Computed values

With vdW-DF-cx, we obtain for TiVN2 in P4/mmm a mean atomic volume of 9.0 Å³ per atom.
Calculations on Zn2SnGeW2O12 in P-3 with SevenNet-0 (machine-learned potential) yield a mean atomic volume of 11.1 Å³ per atom.
With PBEsol, we obtain for ZrInN2 in P4/nmm a mean atomic volume of 12.2 Å³ per atom.
With HSE06, we obtain for FeCoPd2AsP in I2_12_12_1 a mean atomic volume of 12.9 Å³ per atom.
Calculations on Pb2OF2 in P4_2/nmc with PBEsol yield a mean atomic volume of 19.1 Å³ per atom. As measured, it has a volume of 19.02 Å³/atom (diffraction).
Calculations on PtNi3 in C2/m with MACE-MPA-0 (machine-learned potential) yield a mean atomic volume of 12.3 Å³ per atom.
With SevenNet-l3i5 (machine-learned potential), we obtain for TiPt6Ga in P4/mmm a mean atomic volume of 15.4 Å³ per atom.
With PBEsol+D3, we obtain for Ba5BiSbO2 in Cm a mean atomic volume of 32.6 Å³ per atom.
Calculations on NiZn2Al6 in P-62m with MACE-MPA-0 (machine-learned potential) yield a mean atomic volume of 15.3 Å³ per atom.
Calculations on In5GaP4As2 in Cm with HSE06 yield a mean atomic volume of 25.6 Å³ per atom.
Calculations on ScZrRuGa in P4mm with PBEsol yield a mean atomic volume of 17.3 Å³ per atom.
With r²SCAN, we obtain for Au7Ag2 in P-31m a mean atomic volume of 17.5 Å³ per atom.
Calculations on Ga3PAsSb in Cmc2_1 with PBEsol yield a mean atomic volume of 23.5 Å³ per atom.
With r²SCAN, we obtain for MgCd3Zn2Te2Se4 in Cm a mean atomic volume of 28.3 Å³ per atom.
Calculations on ZrNiAuAl in P-3m1 with PBEsol yield a mean atomic volume of 16.2 Å³ per atom.
Calculations on Mg2CdHg5S8 in I-42m with r²SCAN (remark: doubtful: two programs disagree under PBEsol) yield a mean atomic volume of 25.1 Å³ per atom.
Calculations on Pt6Ag3AuCu4 in P1 with PBEsol yield a mean atomic volume of 14.5 Å³ per atom.
With r²SCAN, we obtain for LiLuS2 in R-3m a mean atomic volume of 19.4 Å³ per atom.
With PBEsol, we obtain for Sc8Si4CN in Cmmm a mean atomic volume of 18.0 Å³ per atom.
Calculations on NbMo6 in R-3m with r²SCAN yield a mean atomic volume of 16.0 Å³ per atom.
With r²SCAN, we obtain for hexagonal Na3P in P63/mmc a mean atomic volume of 23.2 Å³ per atom. Experimentally, Na3P (P63/mmc) has a volume of 23.32 Å³/atom (165 K, diffraction).
Calculations on Co in P6/mmm with optPBE-vdW yield a mean atomic volume of 11.1 Å³ per atom. Experimentally, Co (Fm-3m) has a volume of 11.13 Å³/atom (diffraction).
With MACE-MPA-0 (machine-learned potential), we obtain for Sc4Pd2CuIn in R-3m a mean atomic volume of 19.2 Å³ per atom.
With r²SCAN, we obtain for Mg3V2O8 in R-3m a mean atomic volume of 10.9 Å³ per atom.
Calculations on CdHg2Zn2Te5 in C2 with r2SCAN+D4 yield a mean atomic volume of 32.0 Å³ per atom.
Calculations on C15 LaIr2 with MACE-MPA-0 (machine-learned potential) yield a mean atomic volume of 19.4 Å³ per atom. Measurements on it find a volume of 18.92 Å³/atom (diffraction).
With PET-OMat-S (machine-learned potential), we obtain for Cd2HgSSe2 in P3m1 a mean atomic volume of 28.9 Å³ per atom.
With PBEsol, we obtain for Ag2Ga2S3O in C2 a mean atomic volume of 18.7 Å³ per atom.
Calculations on Y3AuZn2Al3 in P-62m with MACE-MPA-0 (machine-learned potential) yield a mean atomic volume of 20.7 Å³ per atom.
Calculations on Sr2GaSiN in P21/m with PBEsol yield a mean atomic volume of 22.5 Å³ per atom.
With SevenNet-0 (machine-learned potential), we obtain for Cu5Sb in C2/m a mean atomic volume of 13.6 Å³ per atom.
With r²SCAN, we obtain for Ti2Ge in I4/mcm a mean atomic volume of 16.2 Å³ per atom.